Simulation summary

Measurements on ZrIrGe (Pnma) find a Debye temperature of 374 K (polycrystal, calorimetric, T^3 term of low-temperature specific heat). MACE-MPA-0 (machine-learned potential) gives hexagonal ZrIrGe (P-6m2) a C44 of 58.64 GPa, a Poisson's ratio νH in the Hill approximation of 0.328, an aggregate compressional wave velocity VP of 4.699 km s⁻¹, a transverse acoustic velocity vT in polycrystalline form of 2.376 km s⁻¹ and a θD from the mean sound velocity of 308.2 K.

MACE-MPA-0 (machine-learned potential) gives Sc2Te (P-3m1) a C44 of 34.92 GPa, a Poisson's ratio νH in the Hill approximation of 0.255, an aggregate compressional wave velocity VP of 4.394 km s⁻¹, a transverse acoustic velocity vT in polycrystalline form of 2.520 km s⁻¹ and a θD from the mean sound velocity of 280.3 K.

SevenNet-0 (machine-learned potential) predicts that tetragonal ZrPd5Ga (P4/mmm) has a C44 of 44.36 GPa, a Poisson's ratio νH in the Hill approximation of 0.383, an aggregate compressional wave velocity VP of 4.568 km s⁻¹, a transverse acoustic velocity vT in polycrystalline form of 1.988 km s⁻¹ and a θD from the mean sound velocity of 260.8 K.

PET-OMat-S (machine-learned potential) predicts that Cs2FeGeTe4 (I-42m) has a C44 of 6.25 GPa, a highest Gamma-point phonon wavenumber of the calculated cell of 246.9 1/cm, a Poisson's ratio νH in the Hill approximation of 0.188, an aggregate compressional wave velocity VP of 2.430 km s⁻¹, a transverse acoustic velocity vT in polycrystalline form of 1.507 km s⁻¹ and a θD from the mean sound velocity of 145.2 K.

DFT (PBEsol) gives cubic CaAlLaGa (F-43m) a C44 of 48.99 GPa, a Drude plasma energy ħω_p averaged over directions of 4.411 eV, a direction-averaged ρλ of 13.02 10⁻¹⁶ Ω m², a Poisson's ratio νH in the Hill approximation of 0.233, an aggregate compressional wave velocity VP of 4.457 km s⁻¹ and a transverse acoustic velocity vT in polycrystalline form of 2.629 km s⁻¹.

MACE-MPA-0 (machine-learned potential) predicts that tetragonal Ru2Cu3 (I4/mmm) has a C44 of 102.1 GPa, a Poisson's ratio νH in the Hill approximation of 0.355, an aggregate compressional wave velocity VP of 5.026 km s⁻¹, a transverse acoustic velocity vT in polycrystalline form of 2.383 km s⁻¹ and a θD from the mean sound velocity of 341.7 K.

DFT (PBEsol) predicts that hexagonal Cd5Ag (P-6m2) has a C44 of 30.73 GPa, a Drude plasma energy ħω_p averaged over directions of 7.094 eV, an ωp (basal plane) of 7.147 eV, an intraband plasma frequency ωp (E ∥ c) of 6.987 eV, a direction-averaged ρλ of 13.55 10⁻¹⁶ Ω m² and a ρλ figure of merit for basal-plane transport of 12.65 10⁻¹⁶ Ω m².

DFT (PBEsol) gives rhombohedral InF3 (R-3c) a C44 of 36.03 GPa, a highest Gamma-point phonon wavenumber of the calculated cell of 585.0 1/cm, an aggregate compressional wave velocity VP of 3.051 km s⁻¹, a transverse acoustic velocity vT in polycrystalline form of 2.089 km s⁻¹ and a θD from the mean sound velocity of 273.3 K.

CHGNet 0.3.0 (machine-learned potential) gives tetragonal Na2Fe2OS2 (I4/mmm) a C44 of 6.11 GPa, a Poisson's ratio νH in the Hill approximation of 0.408, an aggregate compressional wave velocity VP of 4.343 km s⁻¹, a transverse acoustic velocity vT in polycrystalline form of 1.714 km s⁻¹ and a θD from the mean sound velocity of 226.0 K.

PET-OMat-S (machine-learned potential) gives hexagonal Co6ZnGaSn4 (P6/mmm) a C44 of 60.63 GPa, a Poisson's ratio νH in the Hill approximation of 0.354, an aggregate compressional wave velocity VP of 4.497 km s⁻¹, a transverse acoustic velocity vT in polycrystalline form of 2.138 km s⁻¹ and a θD from the mean sound velocity of 281.5 K.

PET-MAD-S 1.6 (machine-learned potential) gives rhombohedral RaSrSeTe (R3m) a C44 of 25.09 GPa, a Poisson's ratio νH in the Hill approximation of 0.275, an aggregate compressional wave velocity VP of 3.204 km s⁻¹, a transverse acoustic velocity vT in polycrystalline form of 1.785 km s⁻¹ and a θD from the mean sound velocity of 175.0 K.

DFT (PBEsol) gives hexagonal CaMgGe (P63mc) a C44 of 44.81 GPa, a Poisson's ratio νH in the Hill approximation of 0.180, an aggregate compressional wave velocity VP of 5.317 km s⁻¹, a transverse acoustic velocity vT in polycrystalline form of 3.322 km s⁻¹ and a θD from the mean sound velocity of 384.9 K.

PET-OMat-S (machine-learned potential) gives tetragonal ordered ZnSe0.2Te0.8 (I-4m2) a C44 of 29.13 GPa, a Poisson's ratio νH in the Hill approximation of 0.291, an aggregate compressional wave velocity VP of 3.696 km s⁻¹, a transverse acoustic velocity vT in polycrystalline form of 2.008 km s⁻¹ and a θD from the mean sound velocity of 218.8 K.

MACE-MPA-0+D3(BJ) (machine-learned potential) predicts that tetragonal RbLiMgSe2 (I-4m2) has a C44 of 12.01 GPa, a Poisson's ratio νH in the Hill approximation of 0.239, an aggregate compressional wave velocity VP of 3.655 km s⁻¹, a transverse acoustic velocity vT in polycrystalline form of 2.141 km s⁻¹ and a θD from the mean sound velocity of 240.0 K.

DFT (PBEsol) predicts that trigonal Cd4SSe2Te (P3m1) has a C44 of 12.33 GPa, a Poisson's ratio νH in the Hill approximation of 0.368, an aggregate compressional wave velocity VP of 3.526 km s⁻¹, a transverse acoustic velocity vT in polycrystalline form of 1.609 km s⁻¹ and a θD from the mean sound velocity of 176.4 K.

DFT (PBEsol) predicts that tetragonal MgW2Si2 (P4/mbm) has a C44 of 133.6 GPa, a Poisson's ratio νH in the Hill approximation of 0.264, an aggregate compressional wave velocity VP of 5.712 km s⁻¹, a transverse acoustic velocity vT in polycrystalline form of 3.236 km s⁻¹ and a θD from the mean sound velocity of 439.8 K.